rev-vdW-DF2 predicts that CeRhAs (Pnma) has a C33 of 210 GPa, a C44 of 32.5 GPa and a C66 of 40.9 GPa.
HSE06+D3 predicts that tetragonal titanium beryllide has a C33 of 367 GPa, a C44 of 158 GPa and a C66 of 141 GPa.
vdW-DF3-opt2 gives coloradoite (mercury telluride) a C33 of 47.1 GPa, a C44 of 18.1 GPa and a C66 of 18.1 GPa. When it is measured, the C44 is 21.23 GPa (sphalerite, 300 K).
vdW-DF3-opt2 predicts that dimorphite (tetraarsenic trisulfide) (Pnma) has a C33 of 17.2 GPa, a C44 of 8.8 GPa and a C66 of 7.9 GPa.
LAK gives BaMn2P2 (I4/mmm) a C33 of 87.7 GPa, a C44 of 20.8 GPa and a C66 of 36.6 GPa.
HSE predicts that CuMnO2 (C2/m) has a C33 of 384 GPa, a C44 of 28.1 GPa and a C66 of 48.5 GPa.
vdW-DF-cx gives tetragonal CsPb2Br5 (I4/mcm) a C33 of 17.4 GPa, a C44 of 10.5 GPa and a C66 of 18.0 GPa.
PBE0 predicts that rock-salt YSb (Fm-3m) has a C33 of 154 GPa, a C44 of 29.7 GPa and a C66 of 29.7 GPa.
DFT-LDA predicts that chalcopyrite cadmium germanium arsenide has a C33 of 86.5 GPa, a C44 of 41.9 GPa and a C66 of 41.2 GPa. Experimentally, it has a C33 of 86.6 GPa (single crystal), a C44 of 42.1 GPa (tetragonal, single crystal, 298 K) and a C66 of 42.3 GPa (single crystal).
r2SCAN0 gives PbCrO4 (P21/c) a C33 of 62.6 GPa, a C44 of 27.9 GPa and a C66 of 17.8 GPa.
vdW-DF3-opt2 gives CsCl-type ruthenium aluminide a C33 of 330 GPa, a C44 of 126 GPa and a C66 of 126 GPa.
B3LYP predicts that clinopyroxene calcium magnesium metasilicate has a C33 of 272 GPa, a C44 of 78.7 GPa and a C66 of 63.7 GPa.
GGA-PBEsol predicts that hcp dysprosium has a C33 of 89.1 GPa, a C44 of 24.5 GPa and a C66 of 26.6 GPa. In experiments on Dy (P63/mmc), the C33 is 78.6 GPa (295 K, measured values compiled by Hearmon), the C44 is 24.7 GPa (single crystal, 300 K) and the C66 is 26.4 GPa (hexagonal, single crystal, 4.2 K).
DFT-LDA predicts that hexagonal chromium monohydride has a C33 of 534 GPa, a C44 of 216 GPa and a C66 of 150 GPa.
AM05 predicts that Nb2CAs MAX phase (P63/mmc) has a C33 of 356 GPa, a C44 of 183 GPa and a C66 of 120 GPa.
GGA-PBE gives nickel oxide (Fm-3m) a C33 of 337 GPa, a C44 of 57.9 GPa and a C66 of 57.9 GPa. Experiment gives it a C44 of 110 GPa (298 K, experiment quoted from du Plessis et al. 1971).
revTPSS predicts that SrIn2As2 (P63/mmc) has a C33 of 82.4 GPa, a C44 of 27.4 GPa and a C66 of 29.7 GPa.
r2SCAN+rVV10 predicts that hexagonal close-packed technetium has a C33 of 589 GPa, a C44 of 119 GPa and a C66 of 129 GPa.
revPBE+D3 predicts that zirconium silicon sulfide (P4/nmm) has a C33 of 248 GPa, a C44 of 96.0 GPa and a C66 of 152 GPa.
BLYP gives CuH (P63mc) a C33 of 128 GPa, a C44 of 29.4 GPa and a C66 of 29.5 GPa.
rev-vdW-DF2 predicts that rock-salt sodium fluoride (Fm-3m) has a C33 of 104 GPa, a C44 of 27.6 GPa and a C66 of 27.6 GPa. Measurements on it find a C44 of 28.2 GPa (298 K, ultrasonic pulse superposition).
BLYP gives L12 scandium trialuminide a C33 of 158 GPa, a C44 of 50.9 GPa and a C66 of 50.9 GPa.
DFT-LDA predicts that zircon erbium orthovanadate has a C33 of 358 GPa, a C44 of 49.5 GPa and a C66 of 19.4 GPa. When ErVO4 (I41/amd) is measured, the C33 is 313 GPa (Brillouin scattering), the C44 is 50.1 GPa (Brillouin scattering) and the C66 is 17.7 GPa (Brillouin scattering).
optB88-vdW gives MnP-type nickel monosilicide a C33 of 222 GPa, a C44 of 97.8 GPa and a C66 of 118 GPa.
r2SCAN+D4 predicts that spinel cadmium chromium selenide has a C33 of 99.2 GPa, a C44 of 37.6 GPa and a C66 of 37.6 GPa.
rVV10 gives LaFe4Sb12 (Im-3) a C33 of 176 GPa, a C44 of 43.7 GPa and a C66 of 43.7 GPa.
PBE0 predicts that alpha-copper indium diselenide has a C33 of 79.3 GPa, a C44 of 34.0 GPa and a C66 of 33.1 GPa.
r2SCANh predicts that K2Hg(CN)4 (Fd-3m) has a C33 of 22.6 GPa, a C44 of 2.3 GPa and a C66 of 2.3 GPa.
B3LYP predicts that rock-salt thulium monotelluride (4f states included as valence states) has a C33 of 80.6 GPa, a C44 of 20.1 GPa and a C66 of 20.1 GPa. Measurements on it find a C44 of 18.6 GPa (single crystal, 300 K).
PBE+D3 gives Ca3Al2Si3O12 (Ia-3d) a C33 of 305 GPa, a C44 of 97.2 GPa and a C66 of 97.2 GPa. Measurements on it find a C44 of 102.9 GPa (grossular garnet, single crystal, 300 K).
r2SCAN+D3 predicts that A15-type V3Ge has a C33 of 318 GPa, a C44 of 63.1 GPa and a C66 of 63.1 GPa. As measured, V3Ge (Pm-3n) has a C44 of 70.3 GPa (300 K).
optB86b-vdW predicts that A15 Nb3Sn (Pm-3n) has a C33 of 230 GPa, a C44 of 28.6 GPa and a C66 of 28.6 GPa. Experiment gives Nb3Sn (Pm-3n) a C44 of 39.6 GPa (single crystal, 300 K, 24.5 at.% Sn, ultrasonic).